DFT results

Tl4CdI6 (thallium cadmium iodide) (space group P4/mnc, no. 128) | revTPSS | length of lattice vector a: 9.164 Å | lattice parameter c: 9.760 Å; vs lab value: a = 9.229, c = 9.605 Å (293 K, diffraction)
filled skutterudite CeFe4P12 (space group Im-3) | HSE06+D3 | calculated band gap: 0.00 eV; vs lab value: band gap 0.15 eV (optical spectroscopy)
cesium silver bismuth chloride double perovskite | revPBE+D3 | C33: 38.7 GPa | C44: 8.1 GPa | C66: 8.1 GPa; vs lab value: C44 8.6 GPa (give or take 1, at 293 K, by Brillouin light scattering, on a single crystal)
Pb5Ge3O11 (space group P3) | SCAN | calculated smallest direct gap: 2.77 eV; vs lab value: band gap 3.2 eV (single crystal, approximate)